Computed values

DFT-PBEsol run on Cd2YCP [P4mm] finished: average volume per atom = 19.4 Å^3/atom
GFN1-xTB (tight binding) run on alpha-Si3N4 [P31c], -0.75% biaxial strain in the (0001) plane finished: average volume per atom = 11.3 Å^3/atom; vs measured: unstrained Si3N4 (P31c): volume 10.49 Å³/atom (diffraction)
DFT (r2SCAN) run on TaNbBi2O10 [Pm] finished: average volume per atom = 15.0 Å^3/atom
PW91 run on tetragonal BaTiO3 [P4mm] finished: average volume per atom = 13.3 Å^3/atom; vs measured: volume 12.85 Å³/atom (diffraction)
DFT (r2SCAN) run on Ta2WZrSi4 (tantalum tungsten zirconium silicide) [Pmm2] finished: average volume per atom = 16.2 Å^3/atom
MACE-MPA-0 (machine-learned potential) run on CuCo2AlO4 (copper cobalt aluminum oxide) [C2/m] (remark: doubtful: it relaxed to a cell whose proportions differ from the given one's by over 8%) finished: average volume per atom = 11.9 Å^3/atom
DFT-PBE run on ordered Sn0.5Ge0.5Te [P4/mmm] finished: average volume per atom = 30.6 Å^3/atom
DFT (r2SCAN) run on Sn2SiGeO8 [Pmmm] finished: average volume per atom = 10.4 Å^3/atom
DFT-PBEsol run on Co-Rh-Ni-Al compound CoRh2NiAl4 [I4mm] finished: average volume per atom = 12.4 Å^3/atom
PET-MAD-S 1.6 (machine-learned potential) run on Sn3SSe2 [Fmmm] finished: average volume per atom = 26.5 Å^3/atom
SevenNet-l3i5 (machine-learned potential) run on CoNiSi4 (cobalt nickel silicide) [R-3m] finished: average volume per atom = 13.0 Å^3/atom
DFT-PBE run on hexagonal NbB2 finished: average volume per atom = 9.3 Å^3/atom
PET-OMat-S (machine-learned potential) run on Ni-Au-Hg compound Ni6AuHg [P-6m2] finished: average volume per atom = 12.9 Å^3/atom
MACE-MPA-0 (machine-learned potential) run on TaCr4CN4 [P3m1] finished: average volume per atom = 8.8 Å^3/atom
GFN1-xTB (tight binding) run on NiSi2 [Fm-3m] finished: average volume per atom = 15.0 Å^3/atom; vs measured: volume 13.17 Å³/atom (diffraction)
revPBE run on Nb-Ir-Cu compound Nb4IrCu3 [P4/mmm] finished: average volume per atom = 15.5 Å^3/atom
DFT-PBEsol run on ordered Zr0.5Hf0.5O2 [R-3m] finished: average volume per atom = 10.7 Å^3/atom
DFT (r2SCAN) run on InB2Sb2As [P3m1], at 6 GPa finished: average volume per atom = 20.1 Å^3/atom
PET-MAD-S 1.6 (machine-learned potential) run on Na2CuLaCl6 (sodium copper lanthanum chloride) [Fm-3m], at 2 GPa finished: average volume per atom = 27.0 Å^3/atom
WC run on Ag2Cu2SeTe [P4mm] finished: average volume per atom = 18.2 Å^3/atom
DFT (r2SCAN) run on CaF2 [P4/mmm] finished: average volume per atom = 13.7 Å^3/atom; vs measured: CaF2 (Fm-3m): volume 13.59 Å³/atom (diffraction)
CHGNet 0.3.0+D3(BJ) (machine-learned potential) run on β-quartz GeO2 [P6222], at 6 GPa finished: average volume per atom = 15.5 Å^3/atom; vs measured: GeO2 (P42/mnm) at ambient pressure: volume 9.21 Å³/atom (diffraction)
DFT (LDA) run on Na2PbPBr [Cmmm] finished: average volume per atom = 26.9 Å^3/atom
PET-OMat-S+D3(BJ) (machine-learned potential) run on LiSbS2 [R-3m], +2% uniaxial strain parallel to [11-20] finished: average volume per atom = 19.6 Å^3/atom
rev-vdW-DF2 run on Ge2Y2Te5 [P-3m1], (0001) in-plane biaxial strain of +1.5% finished: average volume per atom = 31.5 Å^3/atom
PET-OMAD-S (machine-learned potential) run on K2Zn3Te4 [P-43m], at 1 GPa finished: average volume per atom = 34.1 Å^3/atom
DFT-PBE run on PrTiO2S [P4/mmm] (remark: not the ground state) finished: average volume per atom = 15.2 Å^3/atom
DFT (r2SCAN) run on RbLi2Sb (rubidium lithium antimonide) [Fm-3m] finished: average volume per atom = 25.5 Å^3/atom
SevenNet-0 (machine-learned potential) run on CaCN2 [R-3m], (0001) in-plane biaxial strain of +0.5% finished: average volume per atom = 15.0 Å^3/atom; vs measured: unstrained CaCN2 (R-3m): volume 14.54 Å³/atom (diffraction)
DFT-PBEsol run on HfTiNb2N4 [P2/m], -0.5% uniaxial strain along [001] finished: average volume per atom = 10.4 Å^3/atom
MACE-MPA-0 (machine-learned potential) run on Mg3GeZn2O6 [P1] finished: average volume per atom = 12.7 Å^3/atom
PBE+D3(BJ) run on CsCl-type KBr finished: average volume per atom = 30.8 Å^3/atom; vs measured: KBr (Fm-3m): volume 35.94 Å³/atom (diffraction)